{"formula": "WMoN2", "sg": "Pmm2", "case": "+1% equibiaxial strain in (010)", "xc": "PBE", "volume [Å³ per atom]": 10}
{"formula": "cubic BaSnO3", "sg": "Pm-3m", "xc": "PBE", "calculated minimum vertical band gap [eV]": 0.918, "measured": "smallest direct gap 3.1 eV (cubic perovskite, single crystal, optical transmission)"}
{"formula": "RhCo", "sg": "Pm", "xc": "PET-OMat-S (machine-learned potential)", "formation energy from the elements [eV/atom]": 0.1}
{"formula": "Sn", "sg": "Pm-3m", "xc": "r2SCAN", "volume [Å³ per atom]": 29, "measured": "Sn (I41/amd): volume 27.05 Å³/atom (diffraction)"}
{"formula": "GeBiSbTe4", "sg": "R3m", "xc": "rev-vdW-DF2", "formation energy from the elements [eV/atom]": -0.1}
{"formula": "L12 Fe3Pd", "case": "under a pressure of 3 GPa, starting symmetry P4/mmm", "xc": "RPBE", "calculated energy gap [eV]": 0.0}
{"formula": "Rb2MnW3O12", "sg": "R-3m", "xc": "PBE+U", "formation energy from the elements [eV/atom]": -2.2}
{"formula": "IrCoSi2", "sg": "P21", "case": "-2.4% axial strain in the [001] direction", "xc": "MACE-MPA-0 (machine-learned potential)", "volume [Å³ per atom]": 12}